First-principles data

Compound; Symmetry; experiment; Theory; Result
chalcopyrite CuGaS2; I-42d; static permittivity 8.5 (5 K, analysis of the exciton absorption edge); HSE06; static dielectric constant 9
sodium bromate; P213; C44 15.1 GPa (single crystal, 298 K, ultrasonic); GGA-PBEsol; "elastic constant C33 55.9 GPa; elastic constant C44 16.3 GPa; elastic constant C66 16.3 GPa"
B2 zirconium cobalt; Pm-3m; volume 16.29 Å³/atom (diffraction); r2SCAN+D3; volume 16 Å³ per atom
chalcopyrite CdGeP2; I-42d; volume 22.15 Å³/atom (diffraction); optB86b-vdW; volume 23 Å³ per atom